Simulation summary

- rock-salt strontium oxide: r²SCAN theoretical direct band gap 3.88 eV; vs expt.: smallest direct gap = 5.79 eV (NaCl structure, 2 K, at X)
- Y2MoO5 in P4/m: HSE theoretical direct band gap 1.73 eV, ρ 5.62 g/cm^3, E_compound − E_competing phases 22 meV/atom
- zirconium diselenide in Fd-3m, treated as non-magnetic: r²SCAN+rVV10 theoretical direct band gap 0.24 eV; vs expt.: ZrSe2 (P-3m1): smallest direct gap = 1.61 eV
- AlLa2Se5 in P1: r²SCAN+rVV10 theoretical direct band gap 0.91 eV
- Ba2VWO6 in Fm-3m: HSE theoretical direct band gap 1.71 eV, ρ 7.58 g/cm^3
- Al3FeC3 in R3m: r²SCAN theoretical direct band gap 0.54 eV
- cadmium bromide in Pnnm: HSE theoretical direct band gap 3.20 eV; vs expt.: CdBr2 (R-3m): band gap = 4.5 eV
- Al3Si4Sb3 in Pca2_1: r²SCAN+rVV10 theoretical direct band gap 1.03 eV
- strontium arsenate in R-3m: HSE theoretical direct band gap 6.21 eV
- ZrZnBa2S5 in Pca2_1, treated as non-magnetic: r²SCAN theoretical direct band gap 0.71 eV
- Bi2CaSiO6 in Pnma: r²SCAN theoretical direct band gap 3.51 eV
- IrPt2O6 in P-31m: HSE theoretical direct band gap 1.71 eV
- CON2S2 in C2/c: HSE06+D3 theoretical direct band gap 2.43 eV, ρ 2.01 g/cm^3, E_compound − E_competing phases 427 meV/atom
- Mg3ScN3 in I4132: r²SCAN theoretical direct band gap 0.82 eV
- GdIBr in P6_3mc: HSE theoretical direct band gap 1.74 eV
- HfScNSe2 in R-3m, treated as non-magnetic: r²SCAN+rVV10 theoretical direct band gap 2.10 eV
- magnesium indium telluride in I-4: HSE theoretical direct band gap 2.03 eV
- nickel(III) oxide in Fddd: r²SCAN+U theoretical direct band gap 0.47 eV
- BaB3C2N in C2: SCAN theoretical direct band gap 0.55 eV
- WRhYO6 in P-31c: r²SCAN theoretical direct band gap 2.09 eV
- ordered RbGe0.75Si0.25 in P-43n: HSE theoretical direct band gap 1.63 eV
- Tc2LaLiO6 in R3: r²SCAN theoretical direct band gap 1.52 eV
- Cd2CaP2 in P-3m1: HSE theoretical direct band gap 1.61 eV, theoretical electronic band gap Eg with SOC included 1.58 eV; vs expt.: band gap = 1.58 eV (powder, photoluminescence)
- CuInGe2P4 in P212121: r²SCAN+rVV10 theoretical direct band gap 0.76 eV
- AlV2O4 in Imma: r²SCAN+U theoretical direct band gap 1.01 eV
- TiNi2BiO6 in P31c: r²SCAN+U+rVV10 theoretical direct band gap 1.89 eV
- V2BaO2F8 in P-1: HSE theoretical direct band gap 5.63 eV, ρ 3.17 g/cm^3, E_compound − E_competing phases -42 meV/atom
- CaLa2ZrSe6 in C2/m: r²SCAN theoretical direct band gap 0.34 eV
- indium(III) selenide in R3m: HSE theoretical direct band gap 1.51 eV, theoretical electronic band gap Eg with SOC included 1.29 eV; vs expt.: band gap = 1.25 eV (alpha (3R), rhombohedral layered, 300 K, scanning tunnelling spectroscopy), band gap = 1.42 eV (alpha, 3R rhombohedral, single crystal, UV-vis absorption)
- Sn2FeCd2MgO8 in P222_1: HSE theoretical direct band gap 0.69 eV, ρ 6.21 g/cm^3, E_compound − E_competing phases 3 meV/atom
- W3Al2N6 in P6_322: HSE theoretical direct band gap 1.94 eV
- NiSr3O4 in C2/m, treated as non-magnetic: r²SCAN+U theoretical direct band gap 2.13 eV